Computed values

cubic Ga4Sb3P (P-43m) by PBE+D3 -> polycrystalline longitudinal elastic wave velocity v_l 4.364 km s⁻¹, polycrystalline shear wave velocity 2.569 km s⁻¹, Debye temperature Θ_D from the average sound velocity 281.7 K
In6P3SbAs2 (P31m) by r²SCAN+rVV10 -> polycrystalline longitudinal elastic wave velocity v_l 4.371 km s⁻¹, polycrystalline shear wave velocity 2.352 km s⁻¹, Debye temperature Θ_D from the average sound velocity 258.3 K
monoclinic Al5InGa2P2As6 (Pm) by PET-OMat-S (machine-learned potential) -> polycrystalline longitudinal elastic wave velocity v_l 5.440 km s⁻¹, polycrystalline shear wave velocity 3.135 km s⁻¹, Debye temperature Θ_D from the average sound velocity 361.7 K
Nowotny–Juza lithium zinc phosphide by BLYP -> polycrystalline longitudinal elastic wave velocity v_l 5.778 km s⁻¹, polycrystalline shear wave velocity 3.608 km s⁻¹, Debye temperature Θ_D from the average sound velocity 462.6 K
diamond cubic elemental silicon (Fd-3m) by MACE-MPA-0 (machine-learned potential) -> polycrystalline longitudinal elastic wave velocity v_l 8.157 km s⁻¹, polycrystalline shear wave velocity 4.640 km s⁻¹, Debye temperature Θ_D from the average sound velocity 561.7 K [experimental value: longitudinal speed of sound 8.95 km/s (298 K, isotropic average from elastic moduli), transverse speed of sound 5.34 km/s, Debye temperature 625 K (approximate value)]
zinc-blende aluminium nitride by MACE-MPA-0 (machine-learned potential) -> polycrystalline longitudinal elastic wave velocity v_l 10.66 km s⁻¹, polycrystalline shear wave velocity 6.042 km s⁻¹, Debye temperature Θ_D from the average sound velocity 907.5 K [experimental value: AlN (P63mc): longitudinal speed of sound 10400 m/s, or 10.4 km/s (single crystal, thickness extensional mode), Debye temperature 1150 K (298 K); AlN (wurtzite, P63mc): transverse speed of sound 6333 m/s]
cubic CsRbTeBr6 (F-43m) by DFT (PBEsol) -> polycrystalline longitudinal elastic wave velocity v_l 2.289 km s⁻¹, polycrystalline shear wave velocity 1.278 km s⁻¹, Debye temperature Θ_D from the average sound velocity 129.3 K
fcc Ca (Fm-3m) by DFT (PBE) (remark: doubtful: differences from other cells or methods may come from unequal k-meshes, smearings or other settings) -> polycrystalline longitudinal elastic wave velocity v_l 4.262 km s⁻¹, polycrystalline shear wave velocity 2.287 km s⁻¹, Debye temperature Θ_D from the average sound velocity 218.4 K [experimental value: longitudinal speed of sound 4180 m/s (α (Cu type, fcc)), transverse speed of sound 2210 m/s (fcc (A1), 348 K), Debye temperature 230 K (compiled low-temperature limit)]
monoclinic AlIn5P3As3 (Cm) by PET-OMat-S (machine-learned potential) -> polycrystalline longitudinal elastic wave velocity v_l 4.494 km s⁻¹, polycrystalline shear wave velocity 2.506 km s⁻¹, Debye temperature Θ_D from the average sound velocity 277.1 K
AlIn3PAs2Sb (Pm) by MACE-MPA-0 (machine-learned potential) -> polycrystalline longitudinal elastic wave velocity v_l 4.199 km s⁻¹, polycrystalline shear wave velocity 2.176 km s⁻¹, Debye temperature Θ_D from the average sound velocity 237.4 K
monoclinic AlIn2Ga9N12 (Cm) by SevenNet-0 (machine-learned potential) -> polycrystalline longitudinal elastic wave velocity v_l 6.862 km s⁻¹, polycrystalline shear wave velocity 3.700 km s⁻¹, Debye temperature Θ_D from the average sound velocity 532.9 K
Sn3SiC4 (P-43m) by PET-OMat-S+D3(BJ) (machine-learned potential) -> polycrystalline longitudinal elastic wave velocity v_l 6.746 km s⁻¹, polycrystalline shear wave velocity 4.022 km s⁻¹, Debye temperature Θ_D from the average sound velocity 545.0 K
zinc-blende GaP (F-43m) by GFN1-xTB (tight binding) -> polycrystalline longitudinal elastic wave velocity v_l 5.661 km s⁻¹, polycrystalline shear wave velocity 3.163 km s⁻¹, Debye temperature Θ_D from the average sound velocity 370.9 K [experimental value: longitudinal speed of sound 6.32 km/s (298 K), transverse speed of sound 3.75 km/s, Debye temperature 450 K (zincblende)]
triclinic In2Ga3AlAs5P (P1) by PET-MAD-S 1.6+D3(BJ) (machine-learned potential) -> polycrystalline longitudinal elastic wave velocity v_l 4.732 km s⁻¹, polycrystalline shear wave velocity 2.676 km s⁻¹, Debye temperature Θ_D from the average sound velocity 308.2 K
rock-salt scandium(III) nitride (Fm-3m) by r2SCAN meta-GGA -> polycrystalline longitudinal elastic wave velocity v_l 10.10 km s⁻¹, polycrystalline shear wave velocity 6.266 km s⁻¹, Debye temperature Θ_D from the average sound velocity 912.1 K [experimental value: Debye temperature 721 K]
NaCl-type sodium bromide by DFT (PBEsol) -> polycrystalline longitudinal elastic wave velocity v_l 3.432 km s⁻¹, polycrystalline shear wave velocity 1.946 km s⁻¹, Debye temperature Θ_D from the average sound velocity 217.8 K [experimental value: longitudinal speed of sound 3.33 km/s (rock salt, 300 K, Hill average of single-crystal elastic constants, ultrasonic pulse), transverse speed of sound 1.885 km/s (298 K), Debye temperature 225 K (cubic, single crystal)]
BaSr2Pt3Sb3 (R32) by DFT (PBEsol) -> polycrystalline longitudinal elastic wave velocity v_l 3.451 km s⁻¹, polycrystalline shear wave velocity 1.754 km s⁻¹, Debye temperature Θ_D from the average sound velocity 194.8 K
monoclinic Sn3SiGe (Pm) by PET-OMat-S (machine-learned potential) -> polycrystalline longitudinal elastic wave velocity v_l 4.002 km s⁻¹, polycrystalline shear wave velocity 2.330 km s⁻¹, Debye temperature Θ_D from the average sound velocity 246.4 K
SiGe (Fm-3m) by GFN1-xTB (tight binding) -> polycrystalline longitudinal elastic wave velocity v_l 6.043 km s⁻¹, polycrystalline shear wave velocity 3.048 km s⁻¹, Debye temperature Θ_D from the average sound velocity 385.6 K
monoclinic In2Ga2AsPSb2 (Cm) by PET-MAD-S 1.6 (machine-learned potential) -> polycrystalline longitudinal elastic wave velocity v_l 4.069 km s⁻¹, polycrystalline shear wave velocity 2.250 km s⁻¹, Debye temperature Θ_D from the average sound velocity 245.8 K
zinc-blende cadmium(II) telluride by PET-MAD-S 1.6 (machine-learned potential) -> polycrystalline longitudinal elastic wave velocity v_l 2.948 km s⁻¹, polycrystalline shear wave velocity 1.272 km s⁻¹, Debye temperature Θ_D from the average sound velocity 130.5 K [experimental value: longitudinal speed of sound 3.35 km/s (zincblende), transverse speed of sound 1.7 km/s (zincblende, 300 K), Debye temperature 160 K (zincblende, calorimetric, low-temperature limit)]
MgCdZn2O4 (I-42m) by DFT (PBEsol) -> polycrystalline longitudinal elastic wave velocity v_l 5.662 km s⁻¹, polycrystalline shear wave velocity 2.494 km s⁻¹, Debye temperature Θ_D from the average sound velocity 358.2 K
cubic Si3As4 (P-43m) by PET-OMAD-S (machine-learned potential) -> polycrystalline longitudinal elastic wave velocity v_l 5.195 km s⁻¹, polycrystalline shear wave velocity 3.091 km s⁻¹, Debye temperature Θ_D from the average sound velocity 368.6 K
3C-carborundum by MACE-MPA-0 (machine-learned potential) -> polycrystalline longitudinal elastic wave velocity v_l 11.66 km s⁻¹, polycrystalline shear wave velocity 7.099 km s⁻¹, Debye temperature Θ_D from the average sound velocity 1064 K [experimental value: longitudinal speed of sound 11.2 km/s (cubic), Debye temperature 1200 K (3C, quoted as acoustic-phonon Debye temperature, approximate); SiC (phase not stated): transverse speed of sound 7.3 km/s]